DFT results

Calculations on GaAgMg2SeS3 (space group Cm, #8) with SevenNet-l3i5 (machine-learned potential) yield a bulk modulus of 53 GPa.
Calculations on a two-dimensional structure of MnMg2Cl6 (space group C2/m, #12) (2 layers) with r2SCAN+rVV10 yield an E_vac − E_VBM of 6.89 eV.
Calculations on the neutral O self-interstitial (O_i) in CuAg2FeO4 (space group P2/m, #10) (32-atom cell, from the pure elements) with DFT (PBEsol) yield an E_f of 2.06 eV.
With DFT (r2SCAN), we obtain for Ni2Nb(001) surface (space group I4/mmm, #139) (7.8 Å film) an electronic density of states near the Fermi level (within about 0.2 eV) of 0.959 states/eV per atom.
With PET-MAD-S 1.6+D3(BJ) (machine-learned potential), we obtain for Sc2CF2 (space group P-3m1, #164) a c44 of 59.95 GPa and a Poisson's ratio ν_H in the Hill approximation of 0.186.
Calculations on a (0001)-cut slab of PdCo (about 8 Å thick ({111} on the underlying cubic axes), with Ru for the outermost Pd) with DFT (PBEsol) yield a workfunction of 5.28 eV.
Calculations on KRbN4(010) surface (space group C2/m, #12) (8.9 Å film) with DFT (PBEsol) yield an electronic density of states near the Fermi level (within about 0.2 eV) of 0.716 states/eV per atom.
Calculations on a neutral At-on-Zn antisite defect (AtZn) in ZnAt2 (space group I-42d, #122) (30-atom cell) with revPBE0 (remark: doubtful) yield a calculated widest gap in the density of states around E_F of 2.008 eV.
With hybrid DFT (HSE06), we obtain for tetragonal V2ZnO4 (remark: not the ground state) an electronic density of states near the Fermi level (within about 0.4 eV) of 0.011 states/eV per atom and a largest local magnetic moment (spin contribution) of 1.672 μ_B. As measured, V2ZnO4 (I41/amd) has an ordered moment of 0.65 μB (for V, 1.8 K, neutron powder diffraction).
Calculations on Nb2C(010) surface (space group Pnma, #62) (4.6 Å film) with hybrid DFT (HSE06) yield an electronic density of states near the Fermi level (within about 0.2 eV) of 0.291 states/eV per atom.
Calculations on AlV3 (space group Cmmm, #65) with PET-MAD-S 1.6 (machine-learned potential) yield a volume of 13.8 Å^3/atom.
Calculations on AgCaGe2(110) surface (space group Pnma, #62) (9.2 Å film) with r2SCAN+SOC (remark: doubtful: it includes the strain energy of another functional's geometry) yield a surface formation energy of 0.86 J m-2.